At the r2SCAN+rVV10 level, the (011) surface of KNa5As2 [#71] shows a surface energy of 0.36 J/m2. According to r²SCAN, Zn6As3Br2Cl [#24] has a volume of 24.4 Å³/atom. At the r2SCAN+rVV10 level, Ce2MnN3 [#71] shows a formation energy of -1.55 eV/atom. In experiments on it, the formation enthalpy is -928 kJ/mol (oxide-melt drop solution calorimetry). According to r²SCAN, SnNbO3F [#33] has a density of 5.37 g/cm³, an energy above competing phases of 8 meV/atom and a cohesive energy of 5.69 eV/atom.